Within MACE-MPA-0 (machine-learned potential), CeLaRu4 intermetallic [#216] (at 12 GPa) is found to have a volume of 17 Å3/atom.
Within rev-vdW-DF2, GeSiCSn [#156] is found to have a volume of 17 Å3/atom.
InGa6As7 [R3m] was studied in PET-MAD-S 1.6+D3(BJ) (machine-learned potential), where its volume equals 23 Å3/atom.
Within PET-OMAD-S (machine-learned potential), ordered Ta0.6Nb0.4C [#12] (uniaxially strained by +2% along [010]) is found to have a volume of 11 Å3/atom.
the strontium copper nickel arsenide SrCuNiAs2 [#119] was studied in PBEsol, where its volume equals 18 Å3/atom.
Within PBE, RhCuAl2 [P4mm] (+2% biaxial strain in the (001) plane) is found to have a volume of 14 Å3/atom.
Within PBE, the cadmium scandium oxide CdSc2O4 [#227] is found to have a volume of 13 Å3/atom.
K2LiSbI6 [Fm-3m] was studied in LDA, where its volume equals 37 Å3/atom.
Within PBEsol, ordered Cu2Ge0.5Si0.5O4 [#156] is found to have a volume of 11 Å3/atom.
GaB3N3Sb [#25] was studied in PBE+D3(BJ), where its volume equals 13 Å3/atom.
Pt3Ge3BC [Amm2] was studied in MACE-MPA-0 (machine-learned potential), where its volume equals 18 Å3/atom.
GeSi2N4 [#160] was studied in GFN1-xTB (tight binding), where its volume equals 9 Å3/atom.
Within PBEsol, CsCl-type SiRu [#221] is found to have a volume of 12 Å3/atom.
Within GFN1-xTB (tight binding), ordered InP0.5As0.5 [#115] (+1% biaxial strain parallel to (100)) is found to have a volume of 28 Å3/atom.
Within PBE+D3(BJ), AlPN2 [#187] is found to have a volume of 12 Å3/atom.
Within PBEsol, hcp Zn (+0.75% biaxial strain parallel to (11-20)) is found to have a volume of 14 Å3/atom. Experiment gives unstrained Zn (P63/mmc) a volume of 15.21 Å³/atom (diffraction).
Within MACE-MPA-0 (machine-learned potential), the potassium tantalum niobium oxide K3TaNb2O9 [#8] (+1% biaxial strain parallel to (100)) is found to have a volume of 14 Å3/atom.
Within MACE-MPA-0 (machine-learned potential), ordered Sn0.75Si0.25O2 [#148] (+0.8% biaxial strain parallel to (0001)) is found to have a volume of 10 Å3/atom.
Within MACE-MPA-0 (machine-learned potential), Li4Au2GaPb [R3m] is found to have a volume of 17 Å3/atom.
Within PBE, the cobalt nickel silicide Co3Ni5Si8 [#6] (uniaxially strained by +1% along [001]) is found to have a volume of 12 Å3/atom.
PtAg3 intermetallic [#221] was studied in PBE, where its volume equals 17 Å3/atom.
ordered In0.5Ga0.5Se0.5Te0.5 [#187] was studied in LDA, where its volume equals 29 Å3/atom.
the hafnium titanium molybdenum silicide Hf2TiMoSi4 [#47] (at 12 GPa) was studied in PBE, where its volume equals 15 Å3/atom.
w-InN (at 0.5 GPa) was studied in SevenNet-l3i5 (machine-learned potential), where its volume equals 16 Å3/atom. In the lab, InN (P63mc) at ambient pressure shows a volume of 15.39 Å³/atom (diffraction).
Within r2SCAN, NaLaHfSnO6 [#82] (uniaxially strained by +0.8% along [110]) is found to have a volume of 13 Å3/atom.
Within rev-vdW-DF2, ordered SnS0.375Se0.375Te0.25 [#6] is found to have a volume of 28 Å3/atom.
Within PBE, the sodium lithium silver fluoride Na2LiAg2F5 [#44] is found to have a volume of 13 Å3/atom.
Within PBEsol, Na2CuP [Cmcm] (-1.2% uniaxial strain along [100]) is found to have a volume of 19 Å3/atom. In experiments on unstrained Na2CuP (Cmcm), the volume is 20.05 Å³/atom (diffraction).
the potassium silver oxide KAgO [#139] was studied in PBE, where its volume equals 23 Å3/atom. Experimentally, it has a volume of 22.40 Å³/atom (diffraction).
Ga2GeSiO7 [#8] was studied in PBEsol, where its volume equals 11 Å3/atom.
Al2NAs [P3m1] was studied in PBE, where its volume equals 16 Å3/atom.
Within PET-OMAD-S+D3(BJ) (machine-learned potential), ordered AlSe0.75S0.25 [#156] (uniaxially strained by -0.5% along [11-20]) is found to have a volume of 23 Å3/atom.